Computed values

Crystal & Symmetry & Case & Theory & Remark & Result & experimental value \\
\hline
gray selenium & - & +1% uniaxial strain along [11-20] & PBE+D3+SOC & doubtful: it relaxed to a cell whose proportions differ from the given one's by over 8% & volume per atom 25.0 Å³/atom & unstrained Se (P3121): volume 26.10 Å³/atom (diffraction) \\
YAl$_{3}$O$_{6}$ & C2/m & -1.2% biaxial strain in the (001) plane & DFT-PBE & - & average electron effective mass 0.40 m0 & - \\
kyanite (Al$_{2}$SiO$_{5}$) & - & at 3 GPa & HSEsol & - & theoretical smallest valence-to-conduction band gap at the same k-point 7.915 eV & Al2SiO5 (kyanite, P-1) at ambient pressure: band gap 9.4 eV (300 K, normal-incidence specular reflectance) \\
In$_{2}$CH$_{2}$ & I$\bar{4}$m2 & - & PET-OMAD-S (machine-learned potential) & - & lowest zone-centre optic mode frequency (negative when imaginary) -294.6 cm⁻¹ & - \\
Ti4RuNi3Si4 & Pm & - & MACE-MPA-0 (machine-learned potential) & - & modulus of rigidity (Hill average) 79.99 GPa; polycrystalline Young's modulus (Hill) 206.8 GPa; Poisson's ratio from the Hill-averaged bulk and shear moduli 0.292; polycrystalline P-wave velocity 6.795 km s⁻¹; shear sound speed (polycrystalline) 3.680 km s⁻¹; Debye temperature from elastic constants 512.1 K & - \\
InAlO3 & R3m & - & GW (G0W0@PBE) & - & theoretical bandgap 1.69 eV & - \\
α-zirconium & - & -3.6% biaxial strain in the (0001) plane, other dimensions held & DFT-PBEsol & - & DOS within ~0.2 eV of E$_{F}$ 1.027 states/eV per atom; mean Fermi speed 3.711 10⁵ m/s; strain-induced change in total energy 39.26 meV/atom; average in-plane normal stress (+ tensile, − compressive) -8.214 GPa & - \\
CuScPCl & R3m & - & DFT (LDA) & doubtful & DOS within ~0.2 eV of E$_{F}$ 0.922 states/eV per atom & - \\
CdHgZnS3 & P3m1 & -1% biaxial strain in the (0001) plane & PET-MAD-S 1.6 (machine-learned potential) & - & volume per atom 23.3 Å³/atom & - \\
Cd$_{2}$SeTe & R3m & - & HSE06@PBE & - & theoretical bandgap 0.80 eV & - \\
HfSnSSe$_{3}$ & P3m1 & - & DFT (LDA) & - & lowest zone-centre optic mode frequency (negative when imaginary) 28.25 cm⁻¹ & - \\
Ga$_{2}$AlNAs$_{2}$ & Imm2 & - & PET-OMat-S (machine-learned potential) & - & formation energy per atom -0.30 eV/atom & - \\
TaSi2C3 & Cm & - & optB88-vdW & - & volume per atom 12.5 Å³/atom & - \\
Ga$_{2}$TeSe & P3m1 & +0.8% biaxial strain in the (0001) plane & HSE06@PBE & - & theoretical smallest valence-to-conduction band gap at the same k-point 0.751 eV & GaTe0.5Se0.5 (alloy, monoclinic, C2/m): band gap 1.8 eV (nanostructure, photoluminescence) \\
TiSi$_{5}$N$_{8}$ & R$\bar{3}$m & - & DFT-PBE & - & theoretical smallest valence-to-conduction band gap at the same k-point 0.916 eV & - \\
Hf3MoN2 & Imm2 & - & MACE-MPA-0 (machine-learned potential) & - & modulus of rigidity (Hill average) 82.38 GPa; polycrystalline Young's modulus (Hill) 215.6 GPa; Poisson's ratio from the Hill-averaged bulk and shear moduli 0.308; polycrystalline P-wave velocity 4.906 km s⁻¹; shear sound speed (polycrystalline) 2.583 km s⁻¹; Debye temperature from elastic constants 350.4 K & - \\